DFT results

formula & symmetry & functional & longitudinal speed of sound [km/s] & transverse speed of sound [km/s] & Debye temperature [K] & lab value \\
\hline
cubic In$_{3}$La & Pm-3m & r²SCAN+D4 & 3.61 & 2.02 & 224 & Debye temperature = 168.5 K (calorimetric, from lattice specific heat above 20 K) \\
spinel Cr$_{2}$MnS$_{4}$ & - & vdW-DF-cx & 5.71 & 2.91 & 372 & - \\
rutile F$_{2}$Ni & P4$_{2}$/mnm & vdW-DF2 & 5.90 & 2.92 & 417 & longitudinal speed of sound = 6.147 km/s (rutile, 300 K, isotropic Hill average from single-crystal elastic constants, ultrasonic pulse), transverse speed of sound = 3.088 km/s (rutile, 300 K, isotropic Hill average from single-crystal elastic constants, ultrasonic pulse), Debye temperature = 461.9 K (rutile, 300 K, from elastic constants, from Hill average sound velocities at room temperature, ultrasonic pulse) \\
rutile O$_{2}$Sn & - & r²SCAN+rVV10 & 7.04 & 3.76 & 532 & longitudinal speed of sound = 6.91 km/s (polycrystal, ultrasonic), transverse speed of sound = 3.75 km/s (rutile, polycrystal), Debye temperature = 563 K (rutile) \\
rocksalt IRb & Fm-3m & RPBE & 2.04 & 1.16 & 98.2 & longitudinal speed of sound = 2.245 km/s (298 K), transverse speed of sound = 1.2 km/s (at 298 K), Debye temperature = 115 K (calorimetric, fit at T near theta/2) \\
hexagonal BaSn$_{5}$ & P6/mmm & GGA-PBE & 2.91 & 1.50 & 157 & Debye temperature = 182.5 K (hexagonal, AlB2-derived variant, single crystal, calorimetric, relaxation heat capacity) \\
cubic CoSb$_{3}$ & Im-3 & optB86b-vdW & 4.72 & 2.81 & 323 & longitudinal speed of sound = 4590 m/s (skutterudite), transverse speed of sound = 2.64 km/s, Debye temperature = 319 K (skutterudite, 298 K, from elastic constants, 95% dense) \\
CaFe4Sb12 & Im-3 & RPBE & 4.39 & 2.55 & 292 & - \\
chalcopyrite As$_{2}$CdSn & I-42d & AM05 & 3.90 & 2.11 & 228 & transverse speed of sound = 2.06 km/s, Debye temperature = 234 K (from lattice thermal conductivity and specific heat near 4 K) \\
Ba & Im-3m & BEEF-vdW & 2.12 & 1.25 & 99.2 & longitudinal speed of sound = 2.16 km/s, transverse speed of sound = 1160 m/s (295 K), Debye temperature = 110 K (approximate value) \\
cubic Pb & Fm-3m & revPBE+D3 & 2.37 & 1.10 & 117 & longitudinal speed of sound = 2.25 km/s, transverse speed of sound = 0.7 km/s (rolled), Debye temperature = 105 K (0 K, from elastic constants) \\
fcc Ca & - & vdW-DF2 & 3.99 & 1.96 & 187 & longitudinal speed of sound = 4180 m/s (α (Cu type, fcc)), transverse speed of sound = 2210 m/s (fcc (A1), 348 K), Debye temperature = 225 K (calorimetric) \\
ferroelectric LiO$_{3}$Ta & R3c & BLYP & 5.58 & 3.33 & 492 & longitudinal speed of sound = 6.16 km/s, transverse speed of sound = 3.514 km/s (trigonal, 298 K, Hill average of measured adiabatic single-crystal elastic constants), Debye temperature = 452 K (single crystal, diffraction) \\
Ba$_{4}$Cu$_{3}$Ge$_{20}$ clathrate & - & r²SCAN & 4.27 & 2.35 & 275 & Debye temperature = 283 K (clathrate, X-ray powder diffraction) \\
CHf$_{2}$In MAX phase & P6$_{3}$/mmc & revPBE+D3 & 4.89 & 2.98 & 379 & Debye temperature = 330 K (211 MAX phase, calorimetric) \\
fluorite-type CoSi2 & Fm-3m & r²SCAN+D4 & 7.79 & 3.98 & 570 & Debye temperature = 520 K (calorimetric, low-temperature specific heat) \\
CsCl-type FeTi & - & AM05 & 7.07 & 3.86 & 548 & Debye temperature = 529 K (CsCl type, Mossbauer lattice temperature from 78-295 K slope, bare Fe atom mass assumed, 57Fe Mossbauer recoil-free fraction) \\
zincblende GaSb & F-43m & MS2 & 4.14 & 2.43 & 260 & longitudinal speed of sound = 4.26 km/s (298 K), transverse speed of sound = 2.52 km/s, Debye temperature = 269 K (cubic, 300 K) \\
rhombohedral B$_{4}$C & - & SCAN & 14.0 & 8.75 & 1473 & longitudinal speed of sound = 14500 m/s, or 14.5 km/s (ceramic, sintered, typical value), transverse speed of sound = 8.87 km/s (ceramic, ultrasonic), Debye temperature = 1300 K (rhombohedral) \\
rhombohedral Ni$_{3}$S$_{2}$ & R32 & RPBE & 5.62 & 2.99 & 413 & - \\
Heusler NbNi$_{2}$Sn & - & vdW-DF-cx & 5.06 & 2.06 & 273 & Debye temperature = 206 K (Heusler) \\
NaAlGe & P4/nmm & MS2 & 4.67 & 2.61 & 309 & - \\
body-centered tetragonal In & - & revTPSS & 2.83 & 1.16 & 131 & longitudinal speed of sound = 2.5 km/s, transverse speed of sound = 0.91 km/s, Debye temperature = 112 K (calorimetric, low-temperature limit) \\
Fe2As & P4/nmm & PBE+D3 & 5.06 & 2.13 & 307 & Debye temperature = 296 K (polycrystal, calorimetric, low-temperature specific heat) \\